monoclinic ordered Cu2ZnSi0.5Ge0.5S4 (space group Pm); BEEF-vdW (remark: doubtful: it includes the strain energy of another functional's geometry); formation energy from the elements -0.55 eV/atom
orthorhombic LaAuAl (space group Imm2); vdW-DF3-opt1 (remark: doubtful: it includes the strain energy of another functional's geometry); formation energy from the elements -0.77 eV/atom
monoclinic CaMnS2O8 (space group C2/m); r2SCAN+rVV10; magnetization M 0.42 μ_B/atom
orthorhombic Pt2AgZn (space group Pmmm); LDA; N(E) within ~0.2 eV of E_F 0.339 states/eV per atom; mean Fermi velocity ⟨v_F⟩ 8.002 10⁵ m/s
tetragonal TaRhCu2 (space group I4/mmm); r2SCAN; N(E) within ~0.2 eV of E_F 0.570 states/eV per atom; mean Fermi velocity ⟨v_F⟩ 3.922 10⁵ m/s; free-carrier plasma energy averaged over all directions 5.015 eV; ab-plane unscreened plasma frequency 5.715 eV; intraband plasma energy for polarisation parallel to the c axis 3.186 eV; ⟨ρλ⟩ (orientational average) 10.35 10⁻¹⁶ Ω m²
orthorhombic NiCuGe (space group Amm2); PBEsol; formation energy from the elements -0.07 eV/atom
rhombohedral ordered SnGe1.5Si0.5N4 (space group R3m), under uniaxial strain of -0.75% in the [0001] direction; PET-OMat-S (machine-learned potential); strain energy E_s 0.770 meV per atom; axial stress under uniaxial loading (tensile positive) -2.951 GPa
tetragonal MgInAlSe4 (space group I-4), (110) plane strained biaxially by +1%; DD-RSH-CAM; calculated bandgap energy 3.30 eV
hexagonal MgGeO2 (space group P6_3mc); MVS; m_e* 0.53 m_0
hexagonal BaAl5 (space group P6/mmm), in the BaGa5 lattice; HSE06; N(E) within ~0.2 eV of E_F 0.425 states/eV per atom
BaSr2Cu3O6 (space group C2/m); HSE06; N(E) within ~0.4 eV of E_F 0.148 states/eV per atom; E_mix (ref. SrCuO2 and BaCuO2, both P4/mmm) 13.06 meV per atom
orthorhombic CuInSSe (space group I2_12_12_1); PET-MAD-S 1.6 (machine-learned potential); atomic volume 22.8 Å³ per atom
rhombohedral CaTlSeBr (space group R3m); LDA (VWN); calculated E_g (direct) 2.272 eV
orthorhombic MoNAs (space group Cmc2_1); PBEsol; formation energy from the elements -0.17 eV/atom
monoclinic YSc3S6 (space group Cm); rVV10; hole conductivity effective mass (directional harmonic mean) 0.960 m_0; Hill-averaged shear modulus G_H 17.05 GPa; VRH-averaged elastic modulus E 44.76 GPa; highest Γ-point phonon frequency of the simulation cell 337.2 cm^-1; E_mix (ref. Sc2S3 and Y2S3, both P-3m1) 14.07 meV per atom; ν_H 0.312
trigonal In2Al4P5Bi (space group P3m1); PBEsol; elastic stiffness constant C33 132.7 GPa; elastic stiffness constant C44 26.80 GPa; ν_H 0.306; polycrystalline longitudinal sound velocity 5.164 km/s; polycrystalline transverse sound velocity 2.732 km/s; elastic Debye temperature θ_D 316.6 K
tetragonal WPtAu (space group P4/nmm); PBEsol; calculated bandgap energy 0.00 eV
orthorhombic Si4CGe3 (space group Amm2), P = 6 GPa; PBEsol; calculated bandgap energy 0.00 eV
TiSi2O6 (space group P-31m); HISS; atomic volume 8.4 Å³ per atom
cubic NbRuCuAl (space group F-43m); PBEsol; formation energy from the elements -0.29 eV/atom
CsKNaP (space group P-3m1); HSE06; lowest zone-center optical phonon frequency (negative if imaginary) 30.28 cm^-1
CrB-type ScSi, under uniaxial strain of -2% in the [010] direction; CHGNet 0.3.0 (machine-learned potential) (remark: without LO-TO splitting); highest-frequency Γ mode without LO–TO splitting 229 cm^-1
rhombohedral ordered Ba0.5Ca0.5S (space group R-3m), (0001) plane strained biaxially by -0.8%; PBEsol; lowest zone-center optical phonon frequency (negative if imaginary) 107.7 cm^-1
Ta3TeS (space group Cmcm); rVV10; atomic volume 21.7 Å³ per atom
tetragonal YSc2Pd3 (space group P4/mmm); PBEsol; intrinsic resistivity at 300 K 14.4 μΩ-cm
ZrSnPt3Se10 (space group P3m1), at 1.5 GPa; HSE06+D3(BJ); N(E) within ~0.4 eV of E_F 0.089 states/eV per atom
tungstenite (WS2) (space group P6_3/mmc), P = 4 GPa; r2SCAN+D3(BJ); unit-cell parameter a 3.139 angstrom; lattice parameter c 11.87 angstrom; calculated density 8.131 g/cm³; mean NN distance 2.393 angstrom; minimum first-shell distance around W 2.393 angstrom; longest W bond length in the first coordination shell 2.393 angstrom [experimental value: WS2 (C7, P63/mmc) at ambient pressure: a = 3.15, c = 12.3 Å, density 7.5 g/cm³]
L12 VNi3; PET-OMat-S (machine-learned potential); atomic volume 11.3 Å³ per atom [experimental value: VNi3 (I4/mmm): volume 11.14 Å³/atom (diffraction)]
Ba4Zr3O10 (space group I4/mmm); r2SCAN+rVV10 (remark: doubtful); hole conductivity effective mass (directional harmonic mean) 1.475 m_0
orthorhombic ordered Ge0.125Si0.875 (space group Pmm2); PET-OMAD-S (machine-learned potential); Tr(κ_L)/3 at 300 K 44.96 W/(m K); isotropic average of the lattice thermal conductivity tensor at 300 K in the absence of isotopic disorder 48.49 W/(m K)
rhombohedral Sr2SbCl (space group R-3m); HSE06; formation energy from the elements -1.67 eV/atom
ScHfTaO6 (space group P42nm); PBEsol; atomic volume 12.0 Å³ per atom